Calculated properties

Compound & Symmetry & Case & Theory & Result & measured \\
\hline
GdAlO$_{3}$ perovskite & - & - & r2SCANh & formation energy -3.60 eV/atom & formation enthalpy -1785 kJ/mol (perovskite, 298 K) \\
zinc-blende AlP & No. 216 & at the r2SCAN geometry & QSGW & calculated least direct gap 4.70 eV & smallest direct gap 3.62 eV \\
B20 CoSi & - & - & vdW-DF3-opt2 & net magnetic moment 0.00 μB/atom & - \\
EuB$_{6}$ & No. 221 & - & optB86b-vdW & isotropic shear modulus 106 GPa; isotropic Young's modulus 260 GPa; isotropic Poisson's ratio 0.223; elastic constant C11 442 GPa; elastic constant C12 13.7 GPa; elastic constant C13 13.7 GPa & C11 415 GPa (single crystal, 200 K, ultrasonic), C12 42 GPa (single crystal, 200 K, ultrasonic) \\
Nb & Im-3m & - & RPBE & lattice constant a 3.328 Å & a = 3.3 Å (293 K, X-ray diffraction) \\
B2 RuGa & Pm-3m & - & r2SCAN meta-GGA & formation energy -0.33 eV/atom & formation enthalpy -0.3669 eV/atom (powder, high-temperature direct synthesis calorimetry) \\
B31 NiSi & - & - & r2SCAN+D4 & formation energy -0.50 eV/atom & formation enthalpy -20.5 kcal/mol (298 K, listed as formation energy) \\
Li$_{2}$WO$_{3}$(TeO$_{3}$) & No. 14 & - & HSE06, corrected for spin-orbit coupling & calculated least direct gap 4.85 eV & - \\